Task: estimate the HSE06 hybrid DFT result for Sr7La2O10 (R-3m, #166).
Answer: calculated direct band gap 4.98 eV

Q: What does HSE06 hybrid DFT give for lanthanum tungsten nitride (C2/c, #15)?
A: The calculated direct band gap is 3.45 eV.
In experiments on LaWN3 (R3c), the smallest direct gap is 2.2 eV (powder).

Task: estimate the HSE06 hybrid DFT result for CsSn2BS6 (P1).
Answer: calculated direct band gap 3.14 eV

Q: What does HSE06 hybrid DFT give for Na3Cu2SbO6 (C2/m, #12)?
A: The calculated direct band gap is 3.96 eV.

Task: estimate the HSE06 hybrid DFT result for LuYTaVO8 (I-4, #82).
Answer: calculated direct band gap 4.49 eV

Q: What does HSE06 hybrid DFT give for Li3Y2AsP2 (R-3m, #166)?
A: The calculated direct band gap is 1.22 eV.

Task: estimate the HSE06 hybrid DFT result for KAgPdF6 (P3m1, #156).
Answer: calculated direct band gap 3.55 eV

Task: estimate the HSE06 hybrid DFT result for CsLiZnO2 (I-4m2, #119).
Answer: calculated direct band gap 4.17 eV and ρ 5.14 g cm⁻³

Q: What does r2SCAN+rVV10 give for calcium dioxide (C2/c, #15)?
A: The calculated direct band gap is 3.69 eV.

Task: estimate the DFT (PBE) result for sodium tetrahydrogallate (Cmcm, #63).
Answer: calculated direct band gap 4.80 eV

Q: What does HSE06 hybrid DFT give for CsTlF4 (I4/mcm, #140)?
A: The calculated direct band gap is 4.09 eV.

Task: estimate the HSE06 hybrid DFT result for ordered Mg0.5Zn0.5S (P-4m2, #115).
Answer: calculated direct band gap 3.76 eV, ρ 2.99 g cm⁻³ and signed distance to the hull of all other phases (positive above) 22 meV per atom

Task: estimate the HSE06 hybrid DFT result for ScVPd2Sn2 (I-42d).
Answer: calculated direct band gap 0.89 eV

Q: What does r2SCANh give for V2O3F (Amm2)?
A: The calculated direct band gap is 1.17 eV and the ρ is 4.55 g cm⁻³.
Measurements on V2O3F (rutile, P42/mnm) find a density of 4.57 g/cm³ (X-ray density, X-ray cell).

Task: estimate the r2SCAN+U result for KCrBr2F2 (P2/c).
Answer: calculated direct band gap 2.27 eV

Task: estimate the HSE06 hybrid DFT result for BaLa2S4 (Pnma, #62).
Answer: calculated direct band gap 2.76 eV, ρ 4.60 g cm⁻³ and signed distance to the hull of all other phases (positive above) -17 meV per atom
As measured, BaLa2S4 (Th3P4 type, I-43d) has a density of 5.09 g/cm³ (X-ray density).

Q: What does r2SCAN+U+rVV10 give for KVMoF6 (Pmmm, #47)?
A: The calculated direct band gap is 1.92 eV.

Task: estimate the HSE06 hybrid DFT result for Cu2ZnGa2S5 (C2, #5).
Answer: calculated direct band gap 2.16 eV

Q: What does HSE06+D3 give for Rb3Mn2OsH9 (R-3m, #166)?
A: The calculated direct band gap is 2.88 eV and the ρ is 4.46 g cm⁻³.

Q: What does DFT (PBE) give for strontium trisulfide (Aea2, #41)?
A: The calculated direct band gap is 1.04 eV.

Task: estimate the r2SCAN+U result for Rb3CrO4 (P21).
Answer: calculated direct band gap 0.75 eV

Task: estimate the HSE06 hybrid DFT result for Cs2BiGaBr6 (Fm-3m, #225).
Answer: calculated direct band gap 1.06 eV

Q: What does HSE06 hybrid DFT give for Li3ScBr4Cl2 (C2, #5)?
A: The calculated direct band gap is 4.59 eV.

Task: estimate the HSE06 hybrid DFT result for kesterite AZTS.
Answer: calculated direct band gap 1.64 eV